crystal  symmetry  experiment  theory  remark  V/N [Å³/atom]
BaSrTl4S4  P2/m  -  rev-vdW-DF2  -  30.3
ZrTi3C2S2  P3m1  -  r2SCAN meta-GGA  -  13.2
Mn2Ni3Cu  P4/mmm  -  GGA-PBEsol  -  11.4
LiYS2  I41/amd  -  HSE06 hybrid DFT  -  20.4
AgCuSb  P4/nmm  -  GGA-PBEsol  -  18.2
LiGaSi2O6 clinopyroxene  C2/c  volume 10.13 Å³/atom (diffraction)  r²SCAN+D4  -  10.1
Hf3Zr2WSi6C12  P31m  -  GGA-PBEsol  -  12.8
Co5NiAl6  P2/m  -  MACE-MPA-0 (machine-learned potential)  -  11.7
half-Heusler TiPtGe  F-43m  -  HISS  -  17.2
Ni2VP3  Pmc21  -  r2SCAN meta-GGA  -  12.2
Al6N4AsP  Cm  -  GGA-PBEsol  -  13.2
CaTlSbCl6  P312  -  HSE06 hybrid DFT  -  33.7
Cd2Pb2P3Sb  C2  -  PET-MAD-S 1.6 (machine-learned potential)  -  29.1
Sc8C2BiPb3  Amm2  -  GGA-PBEsol  doubtful: it relaxed to a cell whose proportions differ from the given one's by over 8%  21.1
Ti2MoWAg6Al6  Fmmm  -  EAM (force field)  -  17.2
Cd4La3GdPd8  R-3m  -  GGA-PBEsol  -  20.9